Computed values

| Crystal | Space group | Method | Result | expt. |
|---|---|---|---|---|
| lithium gadolinium copper fluoride LiGdCu2F8 | I422 | r2SCAN+U | quadrupole coupling size (Gd) 287 MHz; highest NQR line (Gd) 143 MHz; field gradient Vzz (Cu) -17.1 ×10²¹ V/m²; field gradient's asymmetry (Cu) 0.03; quadrupole coupling size (Cu) 90.7 MHz; highest NQR line (Cu) 45.4 MHz | - |
| sodium technetium bromide NaTc2Br8 | P-1 | r2SCAN+rVV10 shifted to the HSE06 gap | calculated onset above band gap 0.01 eV; onset of direct absorption at 10 per μm 1.20 eV; direct absorption at 589 nm 2.5 per μm; efficiency of an ideal solar cell 0.5 μm thick by direct absorption 29.4 % | - |
| BaP2TeS8 | R-3 | r2SCAN meta-GGA | formation energy -0.6 eV/atom | - |
| Y8PTe3Se3 | R-3m | r2SCAN+rVV10 | states at the Fermi level 0.34 per eV per atom | - |
| cesium niobium bromide Cs2NbBr6 | Fm-3m | HSE06 hybrid DFT | sizes of the largest moments within atomic spheres (Nb) 0.70 μB | - |
| barium lanthanum indium sulfide Ba3LaInS6 | R-3c | r2SCAN+rVV10 | hole mass (in the ab plane) 1.9 m_e; hole mass (along c) 2.9 m_e | - |
| Sr2ScNpS6 | P21/c | r2SCAN meta-GGA | volume 24 Å³/atom | - |
| YMg5Rh intermetallic | Cmcm | r2SCAN meta-GGA | colour CIELAB (L*) 84; colour CIELAB (a*) 2; colour CIELAB (b*) 1; colour CIELAB (C*) 2 | - |
| MgHf2In3 | Cmmm | r2SCAN meta-GGA | bulk modulus 90 GPa | - |
| C12H12BiBr3N2 | P-1 | r2SCAN+rVV10 shifted to the HSE06 gap | onset of direct absorption at 1 per μm 4.08 eV; calculated onset above band gap 0.13 eV; onset of direct absorption at 10 per μm 4.65 eV; direct absorption at 589 nm 0.00 per μm; efficiency of an ideal solar cell 0.5 μm thick by direct absorption 0.0 % | - |
| manganese gallium chloride MnGa2Cl4 | Pbam | r2SCAN+U+rVV10 | energy above hull 104 meV/atom; density 3.14 g/cm³ | - |
| YMg14Ga intermetallic | Amm2 | r2SCAN meta-GGA | volume 23 Å³/atom | - |
| OsRb2I2Br4 | Fmmm | r2SCAN+rVV10 | electron effective mass 2.60 m_e | - |
| lithium strontium antimonide Li4SrSb2 | R-3m | r2SCAN meta-GGA | energy above hull 0.0 meV/atom; cohesive energy 2.80 eV/atom; density 3.66 g/cm³; formation energy with spin-orbit coupling -0.918 eV/atom | - |
| Y3RhAg2 intermetallic | P-3m1 | r2SCAN meta-GGA | mean interband ε2 from 800 to 2500 nm 23 | - |
| Tutton salt Rb2Cu(SO4)2·6H2O | - | r2SCAN meta-GGA | volume 11 Å³/atom | volume = 11.08 Å³/atom (298 K, diffraction) |
| rock salt terbium monoantimonide | - | r2SCAN+rVV10 | colour CIELAB (L*) 68; colour CIELAB (a*) 0.00; colour CIELAB (b*) 0.00; colour CIELAB (C*) 1 | - |
| ruthenium iridium gallium germanide RuIrGaGe | F-43m | r2SCAN meta-GGA | bulk modulus 238 GPa | - |
| lithium palladium phosphide Li2Pd3P | R-3m | r2SCAN meta-GGA | interband ε2 (0.5 eV) 50; interband ε2 (0.75 eV) 30; interband ε2 (1 eV) 16; interband ε2 (1.25 eV) 11; interband ε2 (1.5 eV) 9.4; interband ε2 (2 eV) 12 | - |
| YZn3Ga2 intermetallic | C2/m | r2SCAN meta-GGA | mean interband ε2 from 800 to 2500 nm 37 | - |
| ScFe3Ge2 | P63/mmc | r2SCAN meta-GGA | field gradient Vzz (Sc) -1.45 ×10²¹ V/m²; field gradient's asymmetry (Sc) 0.00; quadrupole coupling size (Sc) 7.69 MHz; highest NQR line (Sc) 1.65 MHz; field gradient Vzz (Ge) 3.90 ×10²¹ V/m²; field gradient's asymmetry (Ge) 0.00 | - |
| Ta2Pt | Fmmm | r2SCAN meta-GGA | mean Bader basin volume (Ta) 15.7 Å³; mean Bader basin volume (Pt) 19.1 Å³ | - |
| SrPd5As2 | Immm | r2SCAN meta-GGA | resistivity times mean free path along worst axis 19.3 ×10⁻¹⁶ Ω m² | - |
| Ti4CrIr3 intermetallic | P4/mmm | r2SCAN meta-GGA | wavelength (dip in reflectance) 410 nm; reflectance (dip in reflectance) 50 % | - |